Calculated properties

the study of a defect (r²SCAN, against HSE06's band edges, with one trapped carrier's self-interaction removed) run on MgCdSi2P4 (I-4, No. 82), interstitial Br atom (Br(i)) finished: defect formation energy at mid-gap under the most favorable growth conditions = 3.80 eV, interstitial formation energy at mid-gap (elemental reference) = 2.05 eV
r²SCANh run on Pb8Zr7NbO24 (Pm-3m, No. 221) finished: ΔHf = -2.59 eV/atom
the study of a defect (r²SCAN+rVV10, against HSE06's band edges) run on ordered GaSb0.75As0.25 (I-42m, No. 121), interstitial Zn atom (Zn(i)) finished: defect formation energy at mid-gap under the most favorable growth conditions = 2.05 eV, interstitial formation energy at mid-gap (elemental reference) = 2.05 eV
r2SCAN meta-GGA run on La2Si3O9 (P-1) finished: net spin moment = 0.00 μ_B/atom
r2SCAN meta-GGA run on Gd2Zn (I4/mmm), (103) surface finished: specific surface energy = 0.98 J/m²
the study of adsorption in HSE06+D4 (starting from r²SCAN's structures) run on chalcopyrite CuAlS2 (I-42d, No. 122), (110) face finished: adsorption energy E_ads of CO calculated using HSE06 with the D4 dispersion correction = -0.66 eV
r²SCAN+rVV10 run on MnTa4C2S4 (P2/m, No. 10) finished: crystallographic density Dx = 9.26 g/cm^3, energy relative to competing phases = 18 meV/atom, energy of cohesion = 6.92 eV/atom, N(EF) = 0.26 per eV per atom
r²SCAN+U+rVV10 run on BaY2NiO5 (Immm, No. 71) finished: minimum interband spacing to the next-higher band over near-edge electron states = 0.79 eV, electron effective mass in the lightest direction = 0.57 m0, electron effective mass in the heaviest direction = 0.98 m0, energy separation between the CBM and the opposite-spin conduction band edge = 0.00 eV, vertical energy gap from the conduction band edge to the next band up = 0.96 eV, minimum splitting between the top two valence bands near the VBM = 0.36 eV
r2SCAN meta-GGA run on Ti63Al (Fmm2) finished: elastic shear modulus = 53 GPa, Young's modulus E = 138 GPa
G0W0 with the Bethe-Salpeter equation (from r²SCAN) run on Ba2MgO3 (Immm, No. 71) finished: lowest direct exciton energy (G0W0+BSE) = 3.02 eV, computed exciton binding energy included in the optical gap = 0.40 eV
r²SCAN+rVV10 run on BiICl2 (C2/m, No. 12) finished: ΔHf = -0.97 eV/atom
r2SCAN meta-GGA run on CaNiF5 (C2/c, No. 15) finished: highest magnetic moment on any atom = 2.15 μ_B, μ_0M_s = 0.00 T, energy by which FM order is favored over the best competing order = -54 meV per magnetic atom
HSE06+D3 run on In(TeO3)F (P21/c) finished: mean atomic volume = 15.3 Å³ per atom; vs observed: volume 14.35 Å³/atom (293 K, diffraction)
the study of a defect (r²SCAN+rVV10, against HSE06's band edges) run on BiS2 (C2/m), Ti on Bi's site finished: defect formation energy at mid-gap under the most favorable growth conditions = 1.70 eV
HSE06 hybrid DFT run on CdInCrS4 (Imma, No. 74) finished: computed minimum vertical gap between the valence and conduction bands = 2.52 eV
r2SCAN meta-GGA run on Sr2MnO4 (I4/mmm) finished: ΔHf = -2.77 eV/atom
r²SCANh run on MgZn3Se4 (I-42m) finished: computed electronic band gap = 2.78 eV
the study of adsorption in HSE06+D4 (starting from r²SCAN's structures) run on LT-ZrMo2O8, (010) face finished: adsorption energy E_ads of CO calculated using HSE06 with the D4 dispersion correction = -0.56 eV
HSE06 hybrid DFT run on weberite-type Cd2Sb2O7 finished: computed electronic band gap = 2.53 eV
r2SCAN meta-GGA run on LaNiGa (P21/c, No. 14), (20-1) face, treated as non-magnetic finished: specific surface energy = 1.09 J/m²
r2SCAN meta-GGA run on NaRu2O4 (Pnma) finished: elastic shear modulus = 70 GPa, Young's modulus E = 186 GPa
the study of a defect (r²SCAN, against HSE06's band edges) run on orthorhombic AgInS2, vanadium at the In position finished: defect formation energy at mid-gap under the most favorable growth conditions = 0.54 eV
DFT (PBEsol) run on Rb3CaNb4(PO4)8 (P1) finished: ΔHf = -2.51 eV/atom
r2SCAN meta-GGA run on PtAu (R-3m, No. 166) finished: crystallographic density Dx = 19.96 g/cm^3, energy relative to competing phases = 24 meV/atom, energy of cohesion = 4.53 eV/atom, N(EF) = 0.47 per eV per atom